Ba2YFe3O8 (P4/mmm) by CHGNet 0.3.0 (machine-learned potential) -> mean atomic volume 13.6 Å³/atom
trigonal Hf₂SnSSe₅ (P3m1), ε_biax = +1% in the (0001) plane by HSE06+D3 -> mean atomic volume 25.9 Å³/atom
tetragonal O (P4₁2₁2), pressure: 6 GPa by SCAN+rVV10 -> mean atomic volume 11.9 Å³/atom
hexagonal Sc₃Co₂Al₄ (P6̄), opposite spins on successive (0001) layers by PBEsol -> mean atomic volume 16.1 Å³/atom
monoclinic Fr₃YLu₂S₆ (C2/m), pressure: 2 GPa by PET-MAD-S 1.6 (machine-learned potential) -> mean atomic volume 28.0 Å³/atom
trigonal BaMoWO₆ (P3̄1m) by PBEsol -> mean atomic volume 15.2 Å³/atom
monoclinic BaGeAs₂O₈ (C2/m), ε_biax = +1.6% in the (001) plane by LAK -> mean atomic volume 14.6 Å³/atom
EuMg5 (F-43m) by HSE06 -> mean atomic volume 27.0 Å³/atom; vs expt.: EuMg5 (P63/mmc): volume = 28.07 Å³/atom (diffraction)
tetragonal TiNi₂Ga (P4/mmm), ε_biax = +0.8% in the (001) plane by r2SCAN -> mean atomic volume 12.8 Å³/atom; vs expt.: unstrained TiNi2Ga (Fm-3m): volume = 12.71 Å³/atom (diffraction)
trigonal Co₂Cu₄Al₉ (P3̄m1) by SevenNet-0 (machine-learned potential) -> mean atomic volume 14.4 Å³/atom
tetragonal Fe₄CoPd₂Ni (I4/mmm), ε_biax = -1.2% in the (001) plane by SevenNet-l3i5 (machine-learned potential) -> mean atomic volume 12.4 Å³/atom
cubic CsTlRuF₆ (F4̄3m) by r2SCAN -> mean atomic volume 18.8 Å³/atom
trigonal InAl₃As₂Sb₂ (P3m1) by PBEsol -> mean atomic volume 27.2 Å³/atom
Ba2Lu2O5 (Ima2), +0.75% biaxial strain in the (100) plane by MACE-MPA-0 (machine-learned potential) -> mean atomic volume 18.3 Å³/atom
tetragonal Mo₄CrSi₃ (I4/mcm), ε_biax = -1% in the (100) plane by r2SCAN -> mean atomic volume 13.5 Å³/atom
Pd6Mg2B (Fm-3m) by mBEEF -> mean atomic volume 14.3 Å³/atom
MAX-phase Ti₂GaC by SevenNet-0 (machine-learned potential) -> mean atomic volume 13.8 Å³/atom
Mg4PbP2Bi2 (P4/mmm) by PBEsol -> mean atomic volume 27.2 Å³/atom
orthorhombic Ti₅Sn (Cmmm) by r2SCAN -> mean atomic volume 17.8 Å³/atom
triclinic C₅H₅N₃O (P1̄), pressure: 8 GPa by vdW-DF3-opt1 -> mean atomic volume 7.2 Å³/atom; vs expt.: C5H5N3O (P-1) at ambient pressure: volume = 9.62 Å³/atom (122 K, diffraction)
Mo2VSe2Te4 (P3m1), +2% biaxial strain in the (0001) plane by vdW-DF2 -> mean atomic volume 28.6 Å³/atom
Ba2AuO2F (R-3m) by r2SCAN -> mean atomic volume 22.3 Å³/atom
Pb3Cd2S2Te3 (Cm) by PET-OMAD-S (machine-learned potential) -> mean atomic volume 27.5 Å³/atom
orthorhombic MgPt₂ (Pnma) by HISS -> mean atomic volume 15.2 Å³/atom